Calculated properties

Crystal	Symmetry	Method	Remark	V/N [A^3/atom]	experiment
sudburyite (palladium antimonide)	P6_3/mmc	MACE-MPA-0 (machine-learned potential)	-	21.1	volume 20.10 Å³/atom (diffraction)
AlIn3	I4/mmm	PET-MAD-S 1.6 (machine-learned potential)	doubtful: it relaxed to a cell whose proportions differ from the given one's by over 8%	23.5	-